Calculated properties

In experiments on NiTi (P21/m) at ambient pressure, the volume is 13.64 Å³/atom (diffraction).
Task: estimate the WC result for B2 NiTi (Pm-3m) (at 4 GPa).
Answer: volume 12.8 Å³ per atom

Q: What does r²SCAN+D3(BJ) give for monoclinic C7H5BrTe2 (P2_1)?
A: The volume is 14.8 Å³ per atom.

In the lab, ScSe (Fm-3m) shows a volume of 20.09 Å³/atom (diffraction).
Q: What does PET-OMat-S (machine-learned potential) give for hexagonal scandium monoselenide (ScSe) (P6_3/mmc)?
A: The volume is 21.1 Å³ per atom.

Task: estimate the GGA-PBEsol result for tetragonal Ir2PuSi2 (P4/nmm) (remark: not the ground state).
Answer: volume 16.4 Å³ per atom